Calculations on Tl3Al (space group P-6m2) (at 0.5 GPa) with PET-MAD-S 1.6 (machine-learned potential) yield an atomic volume of 26.9 A^3/atom. As measured, KAs4O6I (P6/mmm) has a volume of 18.35 Å³/atom (diffraction). With r2SCAN meta-GGA, we obtain for hexagonal KAs4O6I (space group No. 191) an atomic volume of 18.8 A^3/atom. Calculations on LaBiSc2O6 (space group P4/mmm) with SevenNet-l3i5 (machine-learned potential) yield an atomic volume of 13.7 A^3/atom. With GFN1-xTB (tight binding), we obtain for orthorhombic WMo3S8 (space group No. 44) (biaxially strained by -0.5% in the (010) plane) (remark: doubtful: it relaxed to a cell whose proportions differ from the given one's by over 8%) an atomic volume of 17.4 A^3/atom. Experiment gives ZnGeAs2 (I-42d) a volume of 22.40 Å³/atom (diffraction). Calculations on rhombohedral ZnGeAs2 (space group No. 160) with r2SCAN meta-GGA yield an atomic volume of 22.8 A^3/atom. Calculations on tetragonal Sn3Ge (space group No. 115) with DFT (PBE) yield an atomic volume of 33.4 A^3/atom. With DFT-LDA, we obtain for trigonal Sn7Si (space group No. 156) (biaxially strained by +1.5% in the (0001) plane) an atomic volume of 31.8 A^3/atom. With DFT (PBE), we obtain for trigonal CdZn3S2Se2 (space group No. 156) (4 GPa) an atomic volume of 21.9 A^3/atom. Calculations on VFeSb (space group F-43m) with DFT-LDA yield an atomic volume of 15.4 A^3/atom. With r2SCAN meta-GGA, we obtain for monoclinic InGa2Al2As5 (space group No. 8) an atomic volume of 23.8 A^3/atom. With DFT-LDA, we obtain for tetragonal Ca2CdSnS4 (space group No. 123) an atomic volume of 21.6 A^3/atom. With DFT (PBE), we obtain for CdZn2O3 (space group Cmc21) (+1% biaxial strain in the (001) plane) an atomic volume of 13.9 A^3/atom. As measured, Sn (I4/mmm) has a volume of 29.51 Å³/atom (diffraction). Calculations on bct Sn (space group No. 139) with DFT-LDA yield an atomic volume of 25.6 A^3/atom. With DFT (PBE), we obtain for monoclinic ZrPd3Si2Ge2 (space group No. 6) an atomic volume of 16.7 A^3/atom. When unstrained TiN (Fm-3m) is measured, the volume is 9.49 Å³/atom (diffraction). With MEAM (force field), we obtain for osbornite (TiN) (uniaxially strained by +1% along [110]) an atomic volume of 9.6 A^3/atom. Experiment gives TiO2 (Pbca) a volume of 10.72 Å³/atom (diffraction). Calculations on brookite (TiO2) with DFT (PBEsol) yield an atomic volume of 10.7 A^3/atom.